{"compound": "wurtzite zinc sulfide", "space_group": "P63mc, #186", "system": "under uniaxial strain of -3% in the [0001] direction, other dimensions fixed", "method": "DFT (PBEsol)", "me* [m_e]": 0.18, "measured": "unstrained ZnS (P63mc): electron mass = 0.28 m_e (experimental value quoted from Madelung's 1992 compilation)"}
{"compound": "tetragonal ordered K0.5Na0.5Cl", "space_group": "P4/mmm, #123", "method": "DFT (PBEsol)", "isotropic aggregate VS [km/s]": 2.383, "Debye temperature (elastic) [K]": 264.4}
{"compound": "HfMoWC2", "space_group": "R3m", "method": "MACE-MPA-0 (machine-learned potential)", "remark": "without LO-TO splitting", "highest phonon wavenumber at q = 0 (without LO–TO splitting) [cm⁻¹]": 593}
{"compound": "AlB2-type TaB2", "space_group": "P6/mmm", "system": "at 6 GPa", "method": "DFT (PBE)", "remark": "without LO-TO splitting", "highest phonon wavenumber at q = 0 (without LO–TO splitting) [cm⁻¹]": 814}
{"compound": "zinc-blende AlP", "space_group": "F-43m", "system": "-1.5% biaxial strain in the (001) plane", "method": "DFT (PBE)", "hole effective mass mh* harmonically averaged over directions [m_e]": 0.350, "strain energy [meV atom⁻¹]": 3.850, "avg. in-plane stress (+ = tension) [GPa]": -1.991}
{"compound": "Ag2BrCl", "space_group": "P4/mmm", "method": "optB88-vdW", "bulk modulus K [GPa]": 44}
{"compound": "antifluorite sodium telluride", "method": "DFT (r2SCAN)", "me* [m_e]": 0.24}
{"compound": "rutile tin dioxide", "space_group": "P42/mnm, #136", "method": "DFT (PBEsol)", "lattice constant a [Å]": 4.771, "lattice parameter c [Å]": 3.213, "calculated density [g/cm3]": 6.844, "⟨dNN⟩ [Å]": 2.066, "minimum first-shell distance around Sn [Å]": 2.066, "longest Sn–X distance (X = first-shell neighbor) [Å]": 2.071, "measured": "a = 4.72, c = 3.18 Å (powder, room-temperature XRD), density = 6.99 g/cm³ (cassiterite, pure material)"}